Computed values

monoclinic Cs2Cd2SPo2 [C2/m, monoclinic], (010) slab, thickness t = 7.1 Å; HSE06 hybrid DFT; surface energy 0.25 J/m²
tetragonal ordered In0.4Al0.6Sb [I-4m2, tetragonal]; PET-MAD-S 1.6 (machine-learned potential); B0 47 GPa
TiMo2NbTe3Se5 [Pm]; r2SCAN+rVV10; calculated band gap 0.00 eV
tetragonal Sr2PoS [P4/mmm, tetragonal]; rev-vdW-DF2; B0 38 GPa
rhombohedral NiCuAl3 [R3m, rhombohedral]; EAM (force field) (remark: doubtful: it relaxed to a cell whose proportions differ from the given one's by over 8%); lowest zone-center optical phonon frequency (negative if imaginary) 60.68 cm^-1
trigonal Hf3Ta2NbC6 [P3m1, trigonal], Zr-on-Hf substitution (site 2 of 3), site fraction 1/9; r2SCAN meta-GGA; lattice parameter a 3.220 angstrom; c 15.78 angstrom; ⟨d⟩ from the doped site to its 6 NNs 2.318 angstrom; lattice volume change on a per-atom basis 0.252 %
V4Pd5 [I4/mmm], (001) surface, 7.4 Å film; HISS; work function 4.29 eV
tetragonal LuCuAs2 [P4/nmm, tetragonal], Au-on-Cu substitution, site fraction 1/8; r2SCAN+rVV10; density of states N(E) averaged over approximately EF ± 0.4 eV 0.228 states/eV per atom
AuIn4Sb [R-3m], (11-20) surface, 4.6 Å film; HSE12s (remark: doubtful); work function 4.23 eV
rhombohedral Nb7Fe6 [R-3m, rhombohedral], (10-11) slab, thickness t = 4.2 Å; GGA-PBEsol; surface energy 3.08 J/m²
hexagonal WS2O [P6/mmm, hexagonal]; LAK (remark: doubtful: it includes the strain energy of another functional's geometry); energy of mixing ΔE_mix (reference states: WO3 and WS3, both in space group P6/mmm) -25.54 meV per atom
Sb4O5Br2 [P21/c], Pb substituting for Sb (4-fold site), 6.25% Pb; r2SCAN meta-GGA; calculated largest Eg near the Fermi energy 2.752 eV; calculated gap between the highest occupied and lowest unoccupied levels 0.000 eV; vs expt.: undoped Sb4O5Br2 (P21/c): band gap = 3.4 eV (powder, UV-vis absorption edge)
monoclinic ordered Cd0.6Zn0.4Te [Cm, monoclinic]; GGA-PBEsol; lowest zone-center optical phonon frequency (negative if imaginary) 33.44 cm^-1
monoclinic MgZn2Hg2S3Se2 [C2, monoclinic]; HSE06 hybrid DFT; density 5.594 g/cm³; average nearest-neighbor distance 2.456 angstrom; lattice parameter a 5.781 angstrom; unit-cell parameter b 28.91 angstrom; c 5.759 angstrom; interaxial angle β in the conventional cell 90.24 °
trigonal Ca2Ag6Zn [P-3m1, trigonal], (0001) slab, thickness t = 12.1 Å; r2SCAN meta-GGA; work function 4.03 eV
triclinic BaIrO5 [P-1, triclinic], Ru-on-Ir substitution, site fraction 1/4; r2SCAN meta-GGA; density of states N(E) averaged over approximately EF ± 0.4 eV 0.469 states/eV per atom